Calculated properties

## rhombohedral V4Ba6SeS15 (space group R3m, rhombohedral)
r2SCAN meta-GGA results
E_form: -1.7 eV atom⁻¹

## cubic AgMgLi2 (space group Fm-3m, cubic)
r2SCAN meta-GGA results
E_form: -0.1 eV atom⁻¹

## orthorhombic BiLa2Te3 (space group Pccm, orthorhombic)
r2SCAN+rVV10 results
E_form: -1.5 eV atom⁻¹

## monoclinic WYN3 (space group C2/c, monoclinic)
HSE06 hybrid DFT results
E_form: -1.0 eV atom⁻¹

## tetragonal K5TeSe2 (space group I4/m, tetragonal)
HSE06+D3 results
E_form: -1.2 eV atom⁻¹

## orthorhombic GaZnLiO3 (space group C222, orthorhombic)
HSE06 hybrid DFT results
E_form: -1.9 eV atom⁻¹

## hexagonal Al8BeZn3O16 (space group P6_3mc, hexagonal)
r2SCAN meta-GGA results
E_form: -3.0 eV atom⁻¹

## rhombohedral AlGa2O4 (space group R3m, rhombohedral)
r2SCAN meta-GGA results
E_form: -2.4 eV atom⁻¹

## tetragonal BeCuSe2 (space group I-42d, tetragonal)
r2SCAN meta-GGA results
E_form: -0.5 eV atom⁻¹

## AgMgGaSe3 (space group Cm)
HSEsol results
E_form: -0.8 eV atom⁻¹

## Sr2LaGeN (space group Pnma)
r2SCAN meta-GGA results
E_form: -0.9 eV atom⁻¹

## RbPO3 (space group P21/c)
r2SCAN+rVV10 results
E_form: -2.5 eV atom⁻¹
expt.: formation enthalpy = -2.565 eV/atom (298.15 K, National Bureau of Standards evaluation of decomposition pressures)

## monoclinic Al4Ga3Ag2TlS12 (space group P2_1, monoclinic)
r2SCAN meta-GGA results
E_form: -0.9 eV atom⁻¹

## triclinic W2Ta3Li8Sb5O30 (space group P1, triclinic)
r2SCAN meta-GGA results
E_form: -2.2 eV atom⁻¹

## cubic Os2RbO6 (space group Fd-3m, cubic)
DFT (PBEsol) results
E_form: -1.3 eV atom⁻¹

## trigonal GaIn2AsS3 (space group P3m1, trigonal)
HSE06+D3 results
E_form: -0.6 eV atom⁻¹